Simulation summary

PBE gives In2GaAl3N6 (Cm) a V/N of 12.5 Å^3/atom.
PBE predicts that MgCu3S4 (P4mm) (at 8 GPa) has a V/N of 16.1 Å^3/atom.
PBEsol predicts that Ni3Sb (P6_3/mmc) (+1% biaxial strain in the (0001) plane) has an a of 5.274 Å, a c-axis length of 4.171 Å, a volumetric mass density of 9.844 g/cm3, a mean nearest-neighbor separation of 2.570 Å, a shortest center-to-vertex distance in the Ni coordination polyhedron of 2.557 Å and a longest center-to-vertex distance in the Ni coordination polyhedron of 2.712 Å.
r2SCAN0 gives Sc2InGaO6 (P-3m1) (-2% biaxial strain in the (0001) plane) a theoretical band gap Eg of 5.24 eV.
When unstrained MgTi2O5 (pseudobrookite, Cmcm) is measured, the band gap is 3.4 eV. LDA gives karrooite (MgTi2O5) (Cmcm) (-1% biaxial strain in the (001) plane) a theoretical band gap Eg of 2.75 eV.
PBE gives Fe2OF3 (Pmn2_1) (remark: not the ground state; doubtful) an average DOS within approximately ±0.4 eV of the Fermi level of 0.654 states/eV per atom, a spin polarization near the Fermi level of -87.31 % and an E − E(Amm2) of 17.22 meV per atom.
LDA predicts that CaRuO2Se (P4/mmm) has a V/N of 15.3 Å^3/atom.
LDA gives Mn3Ag2Cu5 (P4/mmm) (on the lattice of Mn3Ag2Zn5) a magnetic moment of 1.09 Bohr magnetons per atom.
MEAM (force field) predicts that Mn2CoNi5 (Pmmm) (remark: without LO-TO splitting) has an ω_max(Γ) of 310 cm⁻¹.
PBEsol predicts that Mn2NiGaN (P4/mmm) (+5.4% shear strain between [001] and [100]) has a magnetic moment of 0.65 Bohr magnetons per atom.
PBE predicts that a freestanding sheet of GeSb2SeTe3 (+2% uniaxial strain along a shortest lattice vector) has a mean nearest-neighbor separation of 2.927 Å, a thickness d from the bottommost to the topmost atom of 10.99 Å, a shortest center-to-vertex distance in the Se coordination polyhedron of 2.660 Å, a longest center-to-vertex distance in the Se coordination polyhedron of 2.714 Å and a lateral strain ε_lat (in-plane) of -0.573 %.
HSE06 predicts that CoZnO2 (P3m1) (P3m1 order with 17% unlike pairs) has a maximum atom-resolved spin moment of 2.672 μB.
PBEsol predicts that TiWO5 (Pmn2_1) (+0.5% biaxial strain in the (010) plane) has a strain energy per atom of 0.671 meV per atom and a direction-averaged in-plane stress σip (positive for tension) of 1.944 GPa.
PBE gives NbRu3O8 (R-3) a heat of formation of -1.34 eV atom⁻¹.
r2SCAN gives CuGaSSe (Cc) (+2.4% biaxial strain in the (100) plane, other dimensions held) an average electron effective mass of 0.09 m₀.
PBE+D3(BJ) gives SnHgSe2 (Cm) a heat of formation of -0.25 eV atom⁻¹.
CHGNet 0.3.0 (machine-learned potential) gives Co3NiSi4 (R3) (+1.5% biaxial strain in the (0001) plane) a V/N of 11.2 Å^3/atom.
LDA gives ordered Sn0.25Ge0.25Si0.5O2 (P1) (+1% biaxial strain in the (001) plane) a directionally averaged hole effective mass (harmonic mean) of 2.563 m₀, a strain energy per atom of 0.385 meV per atom and a direction-averaged in-plane stress σip (positive for tension) of 0.382 GPa.
optB88-vdW gives ordered VTa0.5Nb0.5S4 (C2/m) a heat of formation of -1.21 eV atom⁻¹.
PBE+D3(BJ) gives ordered Bi2Te1.5S0.5Se (Pm) an a of 7.359 Å, a lattice parameter b of 4.249 Å, a c-axis length of 10.06 Å, a volumetric mass density of 7.677 g/cm3, a mean nearest-neighbor separation of 2.917 Å and a conventional unit cell angle β of 104.3 deg.
PBEsol+D3(BJ) predicts that a sheet of InGaSSe (+1.2% uniaxial strain in its plane, at right angles to a shortest lattice vector) has a theoretical band gap Eg of 1.29 eV.
PBEsol gives zinc-blende HfN an average DOS within approximately ±0.2 eV of the Fermi level of 0.328 states/eV per atom and a mean carrier speed at the Fermi energy of 7.370 10⁵ m/s.
PBE predicts that MgPb2Zn3Se6 (P31m) has a directionally averaged hole effective mass (harmonic mean) of 0.454 m₀.
PBE+U gives Li5Ti2Ni5O12 (C2) a V/N of 9.0 Å^3/atom.
PBEsol predicts that Mn3PtNi2Sb3 (P3m1) (-3% biaxial strain in the (0001) plane) has a magnetic moment of 1.33 Bohr magnetons per atom.
HSE06@PBE predicts that ordered AlP0.875As0.125 (Cm) has a theoretical band gap Eg of 1.18 eV.
r2SCAN+D3(BJ) predicts that AlB2N2P (Cm) (+0.5% biaxial strain in the (001) plane) has a V/N of 11.3 Å^3/atom.
In the lab, BaYMn2O6 (P2) shows a volume of 11.58 Å³/atom (diffraction). PBE+U predicts that BaYMn2O6 (C2/m) has a V/N of 12.1 Å^3/atom.
PBE+D3(BJ) predicts that L12 Ag3Au has a V/N of 16.9 Å^3/atom.
HSE03 predicts that HfSi2O6 (C2) (on the lattice of TiSi2O6) has a theoretical band gap Eg of 6.61 eV.
PBE0@PBE gives a freestanding sheet of ordered Sb2Se2.5S0.5 a theoretical direct gap Eg,dir of 2.272 eV.
LDA predicts that Mo3Ru3P2 (Pm) (at 6 GPa) has an average DOS within approximately ±0.2 eV of the Fermi level of 0.776 states/eV per atom.